DFT results

CuNiO2 [Pmmm, no. 47] by DFT (r2SCAN) (remark: doubtful) → mean atomic volume 9.1 A^3/atom
Cd5HgSe4Te2 [P3m1], +3% uniaxial strain along [11-20] by hybrid DFT (HSE06) → mean atomic volume 31.4 A^3/atom
CsAlSi [P63/mmc, no. 194] by DFT-PBEsol → mean atomic volume 31.6 A^3/atom
ZrSiC2 [P63mc, no. 186] by DFT-PBEsol → mean atomic volume 13.2 A^3/atom
Ti5Ru [Cmmm, no. 65], +3% uniaxial strain along [100] by DFT (r2SCAN) → mean atomic volume 16.5 A^3/atom
TlBiO4 [Cmmm, no. 65] by DFT (r2SCAN) (remark: doubtful: the cells may differ in a second way, such as a distortion that only some of them made, so their differences needn't come from the stated change) → mean atomic volume 14.3 A^3/atom
SrAg2Zn [R3m, no. 160] by vdW-DF-cx → mean atomic volume 23.7 A^3/atom
Hf2TiSiC4 [P3m1] by PET-MAD-S 1.6 (machine-learned potential) → mean atomic volume 13.8 A^3/atom
InAu2Bi [P1, no. 1] by DFT-PBEsol → mean atomic volume 22.3 A^3/atom
Ba2Ag2Al [Immm] by DFT (r2SCAN) → mean atomic volume 30.6 A^3/atom
NiRuAl2 [I-4m2, no. 119] by DFT (r2SCAN) → mean atomic volume 12.8 A^3/atom
Ag8Al [I4/mmm, no. 139], +3% biaxial strain in the (110) plane by HISS → mean atomic volume 17.6 A^3/atom
MgHfN2 [I41/amd, no. 141] by DFT-PBEsol → mean atomic volume 11.1 A^3/atom
ReO3 (rhenium trioxide) [P6322, no. 182] by DFT-PBEsol → mean atomic volume 11.3 A^3/atom [lab value: ReO3 (Pm-3m): volume = 13.02 Å³/atom (diffraction)]
PtTe5 [Cmmm, no. 65], at 4.5 GPa by r2SCAN+rVV10 → mean atomic volume 27.1 A^3/atom
CdYAuGa [F-43m] by rSCAN → mean atomic volume 20.6 A^3/atom
InAl2As3 [Imm2, no. 44], at 2 GPa by DFT (LDA) → mean atomic volume 23.4 A^3/atom
Ta2O5 (tantalum pentoxide) [Pmmn, no. 59] by TM → mean atomic volume 14.0 A^3/atom [lab value: Ta2O5 (Pmmm): volume = 12.73 Å³/atom (diffraction)]
Ti2CSi MAX phase, +1% biaxial strain in the (0001) plane by DFT (r2SCAN) → mean atomic volume 13.0 A^3/atom
HfTa2V3N6 [P-6m2, no. 187] by DFT (r2SCAN) → mean atomic volume 9.8 A^3/atom
L12 NbRu3 [Pm-3m, no. 221] by DFT-PBEsol → mean atomic volume 14.3 A^3/atom
NbZr3Ga2 [Fmm2, no. 42] by DFT-PBEsol → mean atomic volume 18.8 A^3/atom
L12 MnNi3 [Pm-3m], -1% uniaxial strain along [001] by TM → mean atomic volume 10.9 A^3/atom [lab value: unstrained MnNi3 (Pm-3m): volume = 11.60 Å³/atom (diffraction)]
Nb6Pt3CuNi2 [C2/m, no. 12], at 10 GPa by DFT-PBEsol → mean atomic volume 14.4 A^3/atom